A15 V3Pt (Pm-3n), +3% uniaxial strain along [001], other dimensions held by PET-OMat-S (machine-learned potential) => E_strain 13.60 meV/atom, uniaxial stress (+ tensile, − compressive) 10.17 GPa
rhombohedral ordered Ge₀.₂₅Si₀.₇₅ (R3̄m) by GFN1-xTB (tight binding) => cell volume per atom 22.5 Å^3/atom
hexagonal WNbP₂Br₂ (P6̄m2) by DFT-r2SCAN => density of states N(E) averaged over approximately E_F ± 0.2 eV 0.689 states/eV per atom
hexagonal ordered W₀.₂₅Mo₀.₇₅S₂ (P6̄m2) by DFT (LDA) (remark: doubtful: it includes the strain energy of another functional's geometry) => heat of formation -1.07 eV/atom
YSc2Al2N5 (R3m), +0.75% biaxial strain in the (10-10) plane by DFT-PBE (remark: doubtful: the gap is so narrow that the bands may be inverted) => hole effective mass (harmonic mean over directions) 0.405 m₀
orthorhombic Ge₅C₃ (Amm2) by DFT-PBE (remark: without LO-TO splitting) => maximum zone-center phonon frequency (no LO-TO splitting) 714 cm^-1
WSeTe, sheet, -1% biaxial strain in its plane by DFT-PBE (remark: doubtful) => ionization energy 5.24 eV
tetragonal perovskite PbTiO₃ by WC (remark: doubtful: it includes the strain energy of another functional's geometry) => energy relative to the Pm3̄m phase -11.81 meV/atom
rhombohedral Li₄Au₂InSn (R3m) by revPBE => heat of formation -0.50 eV/atom
CdS (R3m), started as R3m (form 2) by DFT-PBE => D_calc 4.596 g cm⁻³, ⟨d_NN⟩ 2.568 Å, cell length a 4.197 Å, lattice parameter c 51.33 Å, d_min(Cd–any atom) 2.567 Å [observed: CdS (P63mc): density = 4.8 g/cm³ (Ag-activated scintillator)]
orthorhombic ordered Mo₀.₅W₀.₅O₃ (Amm2), +0.8% biaxial strain in the (001) plane by DFT-PBEsol => cell volume per atom 14.1 Å^3/atom
MoS₂, 2D sheet, +1.6% uniaxial strain in its plane, at right angles to a shortest lattice vector, other dimensions held by REBO (force field) => E_strain 3.521 meV/atom, uniaxial stress (tension positive) 2.417 N/m
rock-salt TiN (Fm3̄m) by DFT-PBEsol (remark: without LO-TO splitting) => maximum zone-center phonon frequency (no LO-TO splitting) 535 cm^-1
orthorhombic Al₃PAs₂ (Imm2) by DFT-PBEsol => static dielectric constant ε_0 11.2
tetragonal Mn₂GaAl₂Ge (P4mm), -0.8% biaxial strain in the (001) plane by DFT (LDA) => density of states N(E) averaged over approximately E_F ± 0.2 eV 0.341 states/eV per atom, spin polarisation of the electronic states near the Fermi level -3.78 %, largest local spin magnetic moment μ_spin 2.232 Bohr magnetons
cubic K₆MnCl₈ (Fm3̄m) by DFT-PBE => net magnetization 0.33 μ_B/atom
hexagonal HfSiC₂ (P6₃mc), +1.6% biaxial strain in the (0001) plane, other dimensions held by DFT-PBE => theoretical smallest direct gap 1.246 eV
trigonal Ta₃Cr₃C₄ (P3m1) by DFT (LDA) => density of states N(E) averaged over approximately E_F ± 0.4 eV 0.713 states/eV per atom, spin polarisation of the electronic states near the Fermi level 15.78 %, largest local spin magnetic moment μ_spin 1.096 Bohr magnetons
NbSnS₄, 2D sheet by DFT-PBE (remark: doubtful) => work function φ 5.52 eV
rhombohedral Pb₂HfZrO₆ (R3m), at 6 GPa by mBJ => theoretical band gap 4.02 eV
GaS, sheet by CHGNet 0.3.0 (machine-learned potential) => average in-plane Young's modulus of the sheet 37.45 N/m
Fe2AlB2 (Cmmm), +1.6% biaxial strain in the (001) plane by DFT-r2SCAN => density of states N(E) averaged over approximately E_F ± 0.2 eV 0.160 states/eV per atom, spin polarisation of the electronic states near the Fermi level 47.82 %, largest local spin magnetic moment μ_spin 1.610 Bohr magnetons [observed: unstrained Fe2AlB2 (orthorhombic Fe2AlB2 type, Cmmm): ordered moment = 1.4 μB (for Fe, neutron powder diffraction)]
tetragonal C₅SnN₈ (I4̄), at 6 GPa by PBE0@PBE => theoretical smallest direct gap 3.031 eV
Co3Ti2Si4 (P-3m1) by MACE-MPA-0 (machine-learned potential) => B_0 155 GPa
cubic Cs₃LuBr₆ (Fm3̄m) by DFT-r2SCAN => theoretical smallest direct gap 4.760 eV
Nb2S3Te (Imm2) by DFT (LDA) => heat of formation -1.12 eV/atom
half-Heusler DyNiSb by PBE+U => net magnetization 1.65 μ_B/atom
delafossite PdCoO2 (R-3m) by DFT-r2SCAN (remark: doubtful) => density of states N(E) averaged over approximately E_F ± 0.2 eV 0.129 states/eV per atom
trigonal K₃As₅O₉ (P31m) by DFT-PBE => theoretical smallest direct gap 3.110 eV
InAl4GaN6 (P3m1) by DFT (LDA) => D_calc 4.678 g cm⁻³, ⟨d_NN⟩ 1.900 Å, cell length a 3.160 Å, lattice parameter c 15.45 Å, average first-shell bond length around the Ga site 1.936 Å
In3AlO6 (R3), +1.6% biaxial strain in the (0001) plane, other dimensions held by DFT-PBE => theoretical band gap 1.34 eV
NiPtAg6Cu8 (Pm), +1.2% biaxial strain in the (010) plane by PET-OMAD-S (machine-learned potential) => E_strain 2.786 meV/atom, mean in-plane stress (negative in compression) 2.699 GPa